| Formula | Space group | Case | experimental value | Method | Remark | Result |
|---|---|---|---|---|---|---|
| InP4Sc2Y | I4/mmm | - | - | DFT-PBEsol | - | average volume per atom 20.0 Å³/atom |
| epsilon-FeSi | P213 | -1% biaxial strain in the (111) plane | - | DFT-PBEsol | - | average volume per atom 10.7 Å³/atom |
| PdSi2Ti | Pmn21 | +3% uniaxial strain parallel to [100] | - | MS2 | - | calculated band-gap energy 0.00 eV |
| LuMg2O6Ta | P4/mmm | - | - | DFT-r2SCAN | doubtful | harmonic mean of the directional hole effective masses 0.729 m_0 |
| ReRu2Si2Y | Cmmm | - | - | SevenNet-0 (machine-learned potential) | - | formation enthalpy -0.57 eV atom⁻¹ |
| Cl2Co | - | 2D sheet | - | DFT (LDA) | without LO-TO splitting | highest-frequency Γ mode without LO–TO splitting 284 cm⁻¹ |
| Ti2PtSe2Te4 | P3m1 | -4.5% uniaxial strain along [11-20], other dimensions held | - | rev-vdW-DF2 | - | mean nearest-neighbor separation 2.636 Å; distance from selenium to the closest atom in its first coordination shell 2.551 Å; largest Se–ligand distance in the first coordination shell 2.596 Å |
| vacancy-ordered double perovskite Cl6Cs2Sn | - | - | - | TPSS | doubtful | harmonic mean of the directional hole effective masses 2.548 m_0 |
| ordered Hf0.5Zr0.5O2 | P-4m2 | biaxially strained by +1% in the (110) plane, cell otherwise fixed | - | DFT-PBE | - | strain-induced change in total energy 2.620 meV atom⁻¹; mean in-plane normal stress in the tension-positive convention 3.889 GPa |
| CuAu-ordered Ga0.5In0.5Sb | - | - | Ga0.5In0.5Sb (alloy, F-43m): band gap = 0.43 eV | DFT-PBEsol | - | calculated band-gap energy 0.00 eV |
| HfO8Ti2W | C222 | biaxially strained by +3% in the (001) plane, cell otherwise fixed | - | DFT-PBEsol | doubtful | strain-induced change in total energy 23.41 meV atom⁻¹ |
| Ti | P6/mmm | - | - | WC | - | electronic density of states near the Fermi level (within about 0.2 eV) 0.957 states/eV per atom; mean Fermi speed 2.308 10⁵ m/s; E − E_hcp -13.27 meV atom⁻¹ |
| CNNb2 | C2/m | +4.5% [100] uniaxial strain, lateral dimensions fixed | - | PET-MAD-S 1.6 (machine-learned potential) | - | strain-induced change in total energy 29.83 meV atom⁻¹; tension-positive uniaxial stress 17.71 GPa |
| ordered Hf0.6Zr0.2Ti0.2N | Imm2 | +0.75% (001) biaxial strain | - | SevenNet-l3i5 (machine-learned potential) | - | strain-induced change in total energy 1.817 meV atom⁻¹; mean in-plane normal stress in the tension-positive convention 3.364 GPa |
| La2YCu3O6 | C2/m | - | - | MACE-MPA-0+D3(BJ) (machine-learned potential) | - | shear modulus (VRH average) 32.53 GPa; Hill-averaged Young's modulus 88.80 GPa; polycrystalline Poisson's ratio ν (Hill average) 0.365; polycrystalline P-wave velocity 5.387 km s⁻¹; S-wave velocity of the polycrystalline material 2.484 km s⁻¹; elastic Debye temperature θ_D 323.1 K |
| NbO8Si2Zr | I-4 | - | - | MACE-MPA-0 (machine-learned potential) | - | shear modulus (VRH average) 99.19 GPa; Hill-averaged Young's modulus 258.6 GPa; C11 397.1 GPa; C12 162.5 GPa; C13 145.4 GPa; C33 299.3 GPa |
| As3Ga2In | P3m1 | -0.8% (10-10) biaxial strain | - | PET-MAD-S 1.6+D3(BJ) (machine-learned potential) | - | average volume per atom 24.1 Å³/atom |
| ordered In0.75Al0.25Sb0.75As0.25 | R3m | - | - | PET-MAD-S 1.6 (machine-learned potential) | - | formation enthalpy -0.27 eV atom⁻¹ |
| ILi | P63mc | - | ILi (P63mc): optical gap = 6.12 eV (film, exciton spectrum) | DFT-r2SCAN | - | calculated lowest direct bandgap 5.042 eV |
| CaSrO4 | I422 | +3% uniaxial strain along [001] | - | vdW-DF2 | - | strain-induced change in total energy 8.019 meV atom⁻¹; tension-positive uniaxial stress 6.227 GPa |
| ordered PtRuGe0.5Si0.5 | R3m | - | - | SevenNet-l3i5 (machine-learned potential) | - | formation enthalpy -0.33 eV atom⁻¹ |
| ordered Ta0.5Nb0.5Sb | Pc | - | - | SCAN | doubtful: it includes the strain energy of another functional's geometry | formation enthalpy -0.09 eV atom⁻¹ |
| ordered In0.75Ga0.25Te0.5Se0.5 | - | 2D sheet, uniaxial strain ε_yy = -2%, y in-plane and ⊥ shortest lattice vector | - | DFT-PBEsol | - | strain-induced change in total energy 2.403 meV atom⁻¹; uniaxial stress (tension positive) -0.945 N/m |
| CsCdBr3 | P63/mmc | +1% uniaxial strain along [0001] | - | DFT-r2SCAN | - | conduction-band effective mass 0.33 m_0 |
| Au2CaSi2 | I4/mmm | at 6 gigapascals | Au2CaSi2 (I4/mmm) at ambient pressure: volume = 18.70 Å³/atom (diffraction) | PET-MAD-S 1.6 (machine-learned potential) | - | average volume per atom 17.9 Å³/atom |
| ordered W0.5Mo0.5S2 | - | 2D sheet, uniaxial Δa/a_0 = +1.5% at fixed transverse dimensions, with a the shortest lattice vector | - | DFT-HSE06 | - | electron affinity χ 4.14 eV |
| cubic HfO2 | Fm-3m | - | HfO2 (monoclinic, P21/c): formation enthalpy = -1113 kJ/mol, or -3.845 eV/atom (298 K) | DFT-PBE | doubtful: it includes the strain energy of another functional's geometry | formation enthalpy -3.53 eV atom⁻¹ |
| BiK6O8Sb | P2 | - | - | DFT-PBE | - | harmonic mean of the directional hole effective masses 4.572 m_0 |
| Cu2Se | Pn-3m | - | - | PBE+U | - | incompressibility 44 GPa |
| Ag5HfSn2 | Pmm2 | - | - | DFT-r2SCAN | - | electronic density of states near the Fermi level (within about 0.2 eV) 0.379 states/eV per atom |
| Li2MnV3O8 | R3m | - | - | DFT-PBE | - | average volume per atom 10.3 Å³/atom |
| InS | - | 2D sheet, uniaxial strain ε_yy = +0.75%, y in-plane and ⊥ shortest lattice vector | - | DFT-PBEsol | - | conduction-band effective mass 0.23 m_0 |